Crystal & Symmetry & Case & Theory & V/N [Å^3/atom] & measured \\
\hline
orthorhombic Au2Cu3NiSn2 & Amm2 & - & GGA-PBEsol & 15.3 & - \\
tetragonal Na2TlNbO4 & I-42m & - & GGA-PBEsol & 16.3 & - \\
orthorhombic Ag2HgSnSe4 & Pmn21 & -2% uniaxial strain along [001] & SOGGA & 26.8 & unstrained Ag2HgSnSe4 (Pmn21): volume 27.13 Å³/atom (diffraction) \\
L21 ZrCo2Ga & - & +2% biaxial strain in the (001) plane & PET-OMat-S (machine-learned potential) & 14.2 & - \\
CoPdSi4 & P4/mmm & - & GGA-PBEsol & 14.0 & - \\
Mg2Y3Sn & P-3m1 & +2.4% biaxial strain in the (0001) plane & r²SCAN & 27.8 & - \\
orthorhombic VRhCoIr & Pmmm & - & PET-OMat-S (machine-learned potential) & 13.0 & - \\
LaNd2SnO & P4/mmm & - & r²SCAN & 25.1 & - \\
epsilon-Au3In & - & - & GGA-PBEsol & 17.9 & volume 17.98 Å³/atom (diffraction) \\
C10H8Br2Cl2Bi2Pt & P-1 & - & r2SCAN+D3(BJ) & 14.9 & - \\
tetragonal Fe3Ir & P4/mmm & +1.2% biaxial strain in the (001) plane & TM & 12.5 & - \\
monoclinic Ge5C7 & Cm & - & r²SCAN & 11.2 & - \\